Simulation summary

Task: estimate the r2SCAN result for Fe3GaAsTe3 [P-3m1] (remark: the magnetic order is undecided).
Answer: net magnetic moment μ 0.91 μ_B/atom

Task: estimate the r2SCAN, from the optical spectrum result for orthorhombic CaVO3 [Pnma].
Answer: Drude plasma frequency 2.26 eV

Task: estimate the Meep, on r2SCAN+D4 with the gap of HSE06 result for Zr4N4SeBr2 [R-3m].
Answer: wire-grid PER at 248 nm 34.8 dB and WGP transmittance at 248 nm 34 %

Q: What does r2SCAN give for CaGa2AlON3 [P63mc]?
A: The ΔE_f is -1.47 eV per atom.

Task: estimate the r2SCAN result for Na6MgCl8 Suzuki phase.
Answer: density 2.13 g/cm^3, E_compound − E_competing phases -5 meV per atom and cohesive energy 3.35 eV per atom

Task: estimate the HSE06 result for full-Heusler Fe2TiSi.
Answer: calculated smallest direct band-gap energy E_g,dir 2.11 eV
Measurements on Fe2TiSi (full Heusler L2_1, Fm-3m) find a band gap of 0.4 eV (film, 300 K, optical absorption).

Q: What does r2SCAN+rVV10 with the gap of HSE06, with independent particles give for CuAlSi2N4 [Pc]?
A: The maximum principal long-wavelength index of refraction is 2.14 and the single-oscillator energy E_0 is 9.5 eV.

Task: estimate the Boltzmann equation in the hybrid HSE06 result for the scandium rhodium telluride ScRhTe [F-43m] (temperature: 300).
Answer: Tr(κ_ph)/3 at 300 K at the HSE06 level 14.7 W/m-K, lowest principal lattice thermal conductivity (LTC) at 300 K from an HSE06 phonon BTE calculation 14.68 W/m-K, HSE06 Boltzmann-transport lattice thermal conductivity anisotropy (highest/lowest direction) at 300 K 1.00, average fractional linewidth Γ/ω at T = 300 K from the HSE06 phonon BTE 0.44 % and ratio of coherences' conductivity κ_C to total lattice thermal conductivity at 300 K (Boltzmann equation, HSE06) 0.24 %

Task: estimate the r2SCAN+D4 result for the (11-21) surface of 1T-GeTe2 [P-3m1].
Answer: workfunction 4.91 eV

Task: estimate the r2SCAN result for the (101) surface plane of palladium gallium telluride PdGa2Te4 [I4/m].
Answer: E_surf 0.34 J/m^2

Q: What does r2SCAN+U+rVV10 give for Co2(TeO3)Cl2 [P21/m]?
A: The density is 4.59 g/cm^3 and the E_compound − E_competing phases is -4 meV per atom.

Q: What does r2SCAN give for TlAg2InO4 [P-3m1] (temperature: 300, grain: 50) (remark: without scattering by electrons)?
A: The r2SCAN Boltzmann-transport lattice thermal conductivity κ_l along the best-conducting direction at 300 K is 11.76 W/m-K, the r2SCAN-BTE orientationally averaged lattice thermal conductivity at 300 K in the isotopically pure limit is 9.61 W/m-K, the κ_L along a at 300 K (BTE, r2SCAN) is 8.46 W/m-K, the κ_lat,b (300 K, BTE, r2SCAN) is 8.46 W/m-K and the lattice thermal conductivity κ_L in the c direction at 300 K from the phonon BTE with the r2SCAN functional is 11.76 W/m-K.

Task: estimate the HSE06 result for TiSi31C32 [P-43m].
Answer: ΔE_f -0.26 eV per atom

Q: What does r2SCAN give for the cesium copper niobium telluride Cs2CuNbTe4 [C2]?
A: The κ_L along a at 300 K (BTE, r2SCAN) is 0.38 W/m-K, the κ_lat,b (300 K, BTE, r2SCAN) is 0.21 W/m-K, the lattice thermal conductivity κ_L in the c direction at 300 K from the phonon BTE with the r2SCAN functional is 0.87 W/m-K, the phonon mean free path at 50% cumulative lattice thermal conductivity at 300 K (BTE, r2SCAN) is 11.5 nm, the r2SCAN-BTE orientationally averaged lattice thermal conductivity at 300 K in the isotopically pure limit is 0.48 W/m-K and the 4ph scattering rate Γ_4ph normalised by the total rate for heat-carrying modes at 300 K (BTE with r2SCAN force constants) is 15.1 %.

Q: What does r2SCAN give for BaGaSi5 [Pnma]?
A: The average volume per atom is 20.8 Å³ per atom.

Q: What does PBEsol give for Nb4C3N [Pm-3m]?
A: The logarithmically averaged phonon energy ħω_log is 19.9 meV, the intrinsic London penetration depth is 38 nm, the clean-limit coherence length is 22 nm, the superconducting gap anisotropy on the Fermi surface is 44 % and the λ⟨ω²⟩ is 1337 meV².

Task: estimate the r2SCAN+rVV10 result for the vanadium sulfide VS [P63/mmc].
Answer: largest local moment 2.19 μB, magnetization 0.00 T and energy of the lowest non-ferromagnetic order relative to the ferromagnetic state -364 meV per magnetic atom

Task: estimate the HSE06, with r2SCAN's spin-orbit correction result for the magnesium cadmium telluride Mg2CdTe3 [P3m1] (wavelength: 355, thickness: 2000, diameter: 80, bias: 5, gap: HSE06, bands: semilocal).
Answer: calculated energy gap of the photodiode's absorbing layer 2.19 eV

Q: What does r2SCAN give for RbSb3Se5 [P21/c]?
A: The ε_∞ is 9.28.

Q: What does r2SCAN+rVV10 give for the barium selenide BaSe2 [P3121]?
A: The average volume per atom is 33.7 Å³ per atom.
When BaSe2 (C2/c) is measured, the volume is 33.10 Å³/atom (diffraction).

Task: estimate the r2SCAN+rVV10 result for the bismuth mercury telluride BiHg2Te4 [P-3m1].
Answer: net magnetic moment μ 0.00 μ_B/atom

Task: estimate the r2SCAN+U result for the sodium nickel tin oxide Na2NiSnO4 [P2/m].
Answer: G 73 GPa and Young's modulus of elasticity 181 GPa

Task: estimate the r2SCAN+rVV10 result for Zn4Al4Sb3AsTe4 [Pm].
Answer: G 29 GPa and Young's modulus of elasticity 75 GPa

Task: estimate the r2SCAN result for AlS [Pnma].
Answer: bulk modulus K 25 GPa